DFT results

tetragonal PbHCl [P4/nmm] | DFT-LDA | calculated min. direct gap 2.122 eV
hexagonal Nb2TaCN2 [P-6m2] | r²SCAN | ΔHf -1.01 eV per atom
9R Li, strained +1.12% in shear between [11-20] and [0001] | revPBE | DOS near EF (about ±0.2 eV) 0.498 states/eV per atom | mean magnitude of the group velocity on the Fermi surface 7.799 10⁵ m/s
matlockite-type SrFCl | PET-OMAD-S (machine-learned potential) | bulk elastic modulus 53 GPa; vs observed: bulk modulus 53.7 GPa
MgZnO2 [P3m1], -1.5% biaxial strain in the (0001) plane | GGA-PBEsol | cell parameter a 3.216 Å | unit cell dimension c 5.210 Å | density 4.329 g/cm^3 | average nearest-neighbor distance 1.961 Å | shortest Mg–neighbor distance in the first coordination shell 1.951 Å | longest center-to-vertex distance in the Mg coordination polyhedron 1.980 Å
tetragonal GaAgS2 [I-42d], constrained to the AgGaSe2 lattice | HSE06@PBE | calculated min. direct gap 1.695 eV; vs observed: unstrained GaAgS2 (I-42d): band gap 2.62 eV (298 K)
tetragonal Li2CN2 [I4/mmm] | PW91 | reciprocal of the direction-averaged inverse hole effective mass 1.142 m_e
Mo2CSi [P-6m2] | GGA-PBEsol (remark: without LO-TO splitting) | highest optical phonon frequency at Γ 609 cm⁻¹